Task: estimate the r²SCAN0 result for a neutral V_Zn center (site 2 of 3) in Zn₅CdO₆ (space group C222) (cell size N_atoms = 24).
Answer: calculated gap between filled and empty levels 1.840 eV, net spin moment of the cell 2 μB and largest spin moment on one atom 0.520 μB

Q: What does PBEsol give for a neutral In_Se center in In₃Se₂ (space group Fdd2) (cell size N_atoms = 30)?
A: The density of states within about 0.4 eV of the Fermi level is 0.288 states/eV per atom.

Q: What does r2SCAN give for Mn6Co5Pt (space group Immm)?
A: The lattice constant a is 4.090 Å, the lattice constant b is 5.800 Å, the lattice constant c is 12.25 Å, the density is 9.363 g/cm³, the mean distance to the nearest neighbour is 2.462 Å and the shortest distance between two atoms is 2.447 Å.

Q: What does SevenNet-l3i5 (machine-learned potential) give for a Co_Mn center in SnPd₄Mn₂Sb (space group R-3m) (1 of 8 replaced)?
A: The substitution energy is 0.63 eV.

Q: What does EAM (force field) give for Pt₅Co (space group P4/mmm)?
A: The shear modulus (Hill average) is 67.93 GPa, the Young's modulus (Hill average) is 188.0 GPa, the elastic constant C11 is 381.6 GPa, the elastic constant C12 is 210.1 GPa, the elastic constant C13 is 236.7 GPa and the elastic constant C33 is 300.5 GPa.

Q: What does HSE06+D3 give for a sheet of Mg2Ga2S2Se3 (space group P-3m1) (1 layer)?
A: The calculated smallest direct gap is 1.881 eV.

Q: What does PET-OMAD-S (machine-learned potential) give for Ga₃Pt₃Mg (space group R-3)?
A: The volume is 16.1 Å³ per atom.

Task: estimate the r2SCAN result for the (100) facet of Ag₂Pd₅La (space group I4/mmm) (film thickness 6.2 Å).
Answer: mean distance to the nearest neighbour 2.780 Å, distance between the film's outermost nuclei 4.335 Å and shortest distance between two atoms 2.713 Å

Q: What does HSE06 give for a neutral Zr vacancy (site 2 of 2) in Pb3Zr2TiO9 (space group P3m1) (30-atom cell) (remark: doubtful: the moment doesn't fit the electron count, so bands are partly filled on this k-mesh)?
A: The calculated widest gap near the Fermi level is 1.354 eV, the calculated gap between filled and empty levels is 0.000 eV, the net spin moment of the cell is 3.5 μB and the largest spin moment on one atom is 0.893 μB.

Task: estimate the HSE06 result for a neutral Oᵢ center in Ti₄Pb₃SrO₁₂ (space group Amm2) (cell size N_atoms = 40) (remark: doubtful: the cell isn't fully relaxed).
Answer: calculated widest gap near the Fermi level 3.377 eV and calculated gap between filled and empty levels 3.377 eV

Q: What does SOGGA give for a F_O center in Sn₂La₆NO (space group Fm-3m) (1 of 4 replaced) (remark: doubtful: it includes the strain energy of another functional's geometry)?
A: The substitution energy is 0.87 eV.

Task: estimate the PBEsol result for a film with its surfaces parallel to the (100) planes of HfScMg (approx. thickness 8 Å, Zn instead of the outermost Mg).
Answer: density of states within about 0.2 eV of the Fermi level 1.279 states/eV per atom

Task: estimate the r2SCAN result for the (001) facet of Cu₅Ag₄ (space group P-1) (film thickness 17.5 Å).
Answer: calculated band gap 0.00 eV

Q: What does HSE06 give for the (010) facet of Ga₂Zn₂Cu₇ (space group Imm2) (film thickness 16.2 Å) (remark: doubtful: it includes the strain energy of another functional's geometry)?
A: The surface energy is 1.19 J/m².

Q: What does PBEsol give for the (11-20) facet of CoFe₂Mn₂ (space group R3m) (film thickness 4.8 Å) (remark: doubtful)?
A: The magnetic moment is 0.65 μB per atom.

Q: What does PBEsol give for a neutral V_K center in IrNaK₂Cl₆ (space group I4/m) (cell size N_atoms = 30)?
A: The net spin moment of the cell is 1.001 μB and the largest spin moment on one atom is 0.268 μB.

Q: What does HSE06 give for GaCoPt (space group P-1)?
A: The density of states within about 0.4 eV of the Fermi level is 0.285 states/eV per atom, the spin polarisation near the Fermi level is -6.10 % and the largest spin moment on one atom is 2.027 μB.

Q: What does N12 give for a Sn_Nb center in niobium tetratelluride (space group C2/c) (1 of 6 replaced)?
A: The calculated gap between filled and empty levels is 0.000 eV.

When MoSe1.5Te0.5 (alloy, P63/mmc) is measured, the optical gap is 1.42 eV (1 layer, photoluminescence peak).
Q: What does HSE06 give for ordered MoSe₁.₅Te₀.₅ (space group R3m)?
A: The calculated widest gap near the Fermi level is 1.015 eV and the calculated gap between filled and empty levels is 1.015 eV.

Q: What does PBEsol give for ordered AlAs₀.₅Sb₀.₅ (space group Pmc2₁) (remark: without LO-TO splitting)?
A: The highest zone-center phonon is 347 cm⁻¹.

Task: estimate the HSE06 result for CoHfYAs₂ (space group P6₃mc) (remark: doubtful).
Answer: electron effective mass 0.31 electron masses

Task: estimate the r2SCAN result for WNb₂Si₆ (space group C222).
Answer: density of states within about 0.4 eV of the Fermi level 0.282 states/eV per atom

Q: What does HSE06 give for the (11-20) facet of ordered Mg₀.₅Cd₀.₅Se₀.₇₅Te₀.₂₅ (space group R3m) (film thickness 8.7 Å)?
A: The calculated smallest direct gap is 2.542 eV.

Q: What does r2SCAN give for Au₂Sr₅O₈ (space group I4/mmm) (remark: doubtful: two programs disagree under PBEsol)?
A: The formation energy is -2.23 eV per atom.